Computed values

With r²SCAN+rVV10, we obtain for Sc substituting for Ti in TiMnPtAl [F-43m] (1 in 8) (remark: doubtful: the run may have ended in a false, metastable or unconverged electronic or spin state) a ΔE_sub of 1.66 eV.
With TM, we obtain for TaMo2BC [Pmc21] (remark: doubtful: the cell and its end members may not have kept one structure) an enthalpy of mixing ΔH_mix from the P4/mbm end members TaMo2B2 and TaMo2C2 of 51.92 meV atom⁻¹.
With HSE03, we obtain for BaPbHfNbO6 [F-43m] a calculated bandgap of 0.00 eV.
Calculations on a Te(Si) center in zinc metasilicate [Ibam] (1-in-8 replacement) with hybrid DFT (HSE06) (remark: doubtful: it includes the strain energy of another functional's geometry) yield a ΔE_sub of 6.39 eV.
With DFT (r2SCAN), we obtain for a neutral Vac(W) center in WCr4Al [F-43m] (24-atom simulation cell) a N(E) within ~0.4 eV of E_F of 0.737 states/eV per atom.
With DFT (PBEsol), we obtain for Ba3RaTe4 [Pm-3m] a relative permittivity ε_r (electronic contribution, averaged over directions) of 6.167, a long-wavelength refractive index n_∞ averaged over polarisation directions of 2.483 and an extraordinary minus ordinary refractive index of 0.000.
With r²SCAN+SOC, we obtain for a Zn(Cu) center in Sc4IrCu2Al [R-3m] (1-in-8 replacement) a N(E) within ~0.4 eV of E_F of 0.559 states/eV per atom.
With r²SCAN+rVV10, we obtain for a neutral Vac(Pb) center in a sheet of CaPb2Br6 (27-atom simulation cell) an electron affinity χ of 6.46 eV.
With r²SCAN+D3(BJ)-ATM, we obtain for a neutral O vacancy in SrLa2AlO [P4/mmm] (30-atom cell) a N(E) within ~0.4 eV of E_F of 0.584 states/eV per atom.
With vdW-DF-cx, we obtain for Sn substituting for Te in Cu2ZnGeTe4 [I-42m] (1 in 16) (remark: doubtful: it includes the strain energy of another functional's geometry) a ΔE_sub of 1.16 eV.
With hybrid DFT (HSE06), we obtain for the Sc2InAlN4(110) surface [P4mm] (slab thickness = 11.1 Å) an electron affinity χ of 2.55 eV.
With HISS, we obtain for the (11-20) surface of YSc2Pd4Zn [R-3m] (9.1 Å film) a N(E) within ~0.2 eV of E_F of 0.485 states/eV per atom.
Calculations on the Mg5Rh4Ga2(001) surface [P-1] (slab thickness = 14.9 Å) with DFT (LDA) yield a N(E) within ~0.2 eV of E_F of 0.353 states/eV per atom.
With SevenNet-0 (machine-learned potential), we obtain for a neutral Vac(Rh) center (site 1 of 4) in Rh8Pt3 [C2/m] (33-atom supercell, Rh-rich conditions) an E_form of 1.16 eV.
With DFT (PBEsol), we obtain for CaPSe3 [P21/c] a mean atomic volume of 24.0 Å3/atom. Experimentally, it has a volume of 24.90 Å³/atom (diffraction).
With DFT (r2SCAN), we obtain for Ti3Ru [Fm-3m] a total magnetic moment per atom of 0.72 μ_B/atom.
With rVV10, we obtain for an ultrathin sheet of MgPbBr4 [P2/m] (layer count 1) a calculated minimum direct band gap of 3.547 eV.
With DFT (PBEsol), we obtain for a neutral Ca(Au) center in CaPtAuAl2 [P4/nmm] (30-atom simulation cell) a N(E) within ~0.4 eV of E_F of 0.502 states/eV per atom.
Calculations on Cu3SiTe4 [I-42m] with hybrid DFT (HSE06) yield a N(E) within ~0.4 eV of E_F of 0.393 states/eV per atom.
Calculations on a neutral Vac(N) center (site 2 of 3) in In5AlN3As3 [Cm] (36-atom simulation cell) with r²SCAN+D4 yield a N(E) within ~0.4 eV of E_F of 0.105 states/eV per atom.
With DFT (LDA), we obtain for Nb2W2O11 [R-3m] an electron band mass of 0.60 m₀.
With DFT (PBEsol), we obtain for a neutral H(i) center in TiTaNb6 [Amm2] (supercell size: 32 atoms, reference: pure elements) an E_form of -0.58 eV.
Calculations on an As(Se) center (site 1 of 4) in Pb7S3Se4 [Cm] (1-in-12 replacement) with DFT (r2SCAN) yield a calculated max. energy gap near E_F of 0.470 eV and a calculated energy gap between occupied and unoccupied states of 0.000 eV.
With DFT (PBEsol), we obtain for the Sr3NBi(11-20) surface [P63/mmc] (slab thickness = 7.2 Å) a calculated bandgap of 0.00 eV. Experiment gives bulk Sr3NBi (Pm-3m) a band gap of 0.89 eV (powder, diffuse reflectance).